Calculated properties

Ti4AlC2As (No. 187)
functional: DFT-PBEsol
ab-plane electron-phonon resistivity at 300 K: 29.50 μΩ cm
phonon-induced electrical resistivity in the c direction at 300 K: 60.49 μΩ cm
electron-phonon coupling strength λ: 0.583
electronic MFP λe (T = 300 K): 4.744 nm

copper mercury indium selenide CuHg2InSe4 (No. 82)
functional: r2SCAN+rVV10
remark: doubtful: it includes the strain energy of another functional's geometry
formation energy: -0.38 eV/atom

YbNi2Si2 (I4/mmm), +1.5% biaxial strain in the (100) plane
functional: DFT (LDA)
DOS near EF (about ±0.2 eV): 0.583 states/eV per atom
strain energy: 4.494 meV per atom
mean in-plane stress σ∥ (positive = tensile): 3.413 GPa

Mn3RhAs (P-4m2)
functional: PBEsol+DMFT
largest long-lived d-shell local moment in the paramagnetic state: 3.267 μ_B
largest unscreened (instantaneous) d-shell local moment: 3.511 μ_B

magnesium cadmium oxide MgCdO2 (No. 160)
functional: PET-OMat-S (machine-learned potential)
remark: without LO-TO splitting
highest-frequency Γ mode without LO–TO splitting: 540 cm^-1

barium strontium titanium oxide BaSr3Ti4O12 (No. 123)
functional: DFT-r2SCAN
volume per atom: 12.1 Å³ per atom

CaLaPt2Zn2 intermetallic (No. 164)
functional: DFT-PBEsol
lowest q = 0 optical phonon frequency ν_opt (minus sign if imaginary): 62.45 cm^-1

V2Fe intermetallic (No. 164), pressure: 7.5 GPa
functional: WC
DOS near EF (about ±0.2 eV): 0.578 states/eV per atom

Cd4HgSTe4 (No. 160)
functional: Hartree-Fock
computed band gap Eg: 6.04 eV

CaZnGa2 intermetallic (No. 166)
functional: r2SCAN+D3(BJ)+SOC
volume per atom: 20.4 Å³ per atom

IrRhAgGa (F-43m)
functional: DFT-HSE06
formation energy: -0.08 eV/atom

Sn3GeSe4 (No. 8), pressure: 1 GPa
functional: DFT-PBEsol
computed band gap Eg: 0.40 eV

Sr2PtO4 (Cmmm), on the lattice of Ca2PtO4
functional: DFT-HSE06
computed band gap Eg: 2.52 eV

K2Mg2Si2O7 (No. 162)
functional: B1WC
computed band gap Eg: 6.84 eV

1T-HfTe2, pressure: 1.5 GPa
functional: HSE06+D3(BJ)
lowest q = 0 optical phonon frequency ν_opt (minus sign if imaginary): 111.2 cm^-1

strontium scandium oxide SrSc2O4 (No. 11)
functional: DFT-PBEsol
Voigt–Reuss–Hill shear modulus: 58.91 GPa
Hill-averaged Young's modulus: 152.8 GPa
VRH Poisson's ratio: 0.297
longitudinal wave velocity of the polycrystalline aggregate: 6.953 km/s
polycrystalline transverse sound velocity: 3.737 km/s

MgScPt intermetallic (No. 63)
functional: DFT-HSE06
compression modulus: 105 GPa

K2Cd2OSe2 (No. 12)
functional: DFT-HSE06
volume per atom: 25.9 Å³ per atom

Cs2Na2MgZnO4 (No. 5)
functional: DFT-PBEsol
Voigt–Reuss–Hill shear modulus: 20.82 GPa
Hill-averaged Young's modulus: 55.36 GPa
maximum phonon frequency at Γ (simulation cell): 525.0 cm^-1
ΔH_mix relative to CsNaZnO2 (C2/c) and CsNaMgO2 (C2/c): -2.659 meV per atom
VRH Poisson's ratio: 0.330
longitudinal wave velocity of the polycrystalline aggregate: 4.176 km/s

gallium aluminum nitride GaAl3N4 (No. 38), -1% biaxial strain parallel to (001)
functional: DFT-HSE06
computed minimum direct band gap: 4.538 eV
observed: Al0.75Ga0.25N (alloy, wurtzite, P63mc): band gap = 5.25 eV (film, 300 K, deep-UV photoluminescence)

Rb2PtF4Cl2 (No. 139), lattice parameters set to Cs2PtF4Cl2 values
functional: DFT-r2SCAN
mean NN distance: 2.334 Å
average distance from the Rb site to its 12 nearest neighbors: 3.372 Å

1T-SnSe2 (P-3m1), +1.5% uniaxial strain along [1-100]
functional: optB88-vdW
computed band gap Eg: 0.49 eV
observed: unstrained SnSe2 (P-3m1): band gap = 1.2 eV (300 K, optical absorption)

BaLaNi2Bi2 intermetallic (No. 164)
functional: SevenNet-l3i5 (machine-learned potential)
remark: without LO-TO splitting
highest-frequency Γ mode without LO–TO splitting: 148 cm^-1

WAgPtNi intermetallic (No. 119), lattice parameters set to WRhPtNi values
functional: optB86b-vdW
magnetic moment: 0.00 Bohr magnetons per atom

In2AlGa3As4Sb2 (Cm)
functional: DFT-r2SCAN
formation energy: -0.31 eV/atom

MgPb2Sn3Te6 (C2/m)
functional: DFT (LDA)
conduction-band effective mass: 0.18 m0

Ca2La2AlGa3Si4 (Cm)
functional: DFT-r2SCAN
average distance from Al to its 3 nearest neighbors: 2.403 Å
average distance from Ga to its 3 nearest neighbors: 2.410 Å

ZrNb2CN2 (No. 44)
functional: DFT-PBEsol
formation energy: -1.23 eV/atom

tantalum phosphide Ta2P (No. 189)
functional: DFT-r2SCAN
formation energy: -0.67 eV/atom

Mg2Hg4STe5 (No. 156)
functional: PBE0
computed minimum direct band gap: 0.453 eV

Hf3GeO8 (No. 215)
functional: DFT-r2SCAN
volume per atom: 10.5 Å³ per atom

gallium aluminum arsenide GaAlAs2 (No. 11), lattice parameters set to GaAlP2 values
functional: r2SCANh
computed band gap Eg: 0.81 eV